DFT results

Compound, Space group, Method, Result, experiment
AuIr₂ScB₂, Cmmm, LDA, mean density of states in a window of roughly ±0.2 eV centred on E_F 0.413 states/eV per atom, -
vacancy-ordered double perovskite Cs₂TeBr₆, -, rSCAN, calculated E_gap 2.23 eV, "optical gap 2.68 eV (powder, UV-visible absorption)"
Ga₅InSb₆, P3m1, PBEsol, atomic volume 29.5 Å³/atom, -
Fe₄VNb₃Sb₄, P4̄3m, PBEsol, effective mass of electrons 0.40 m0, -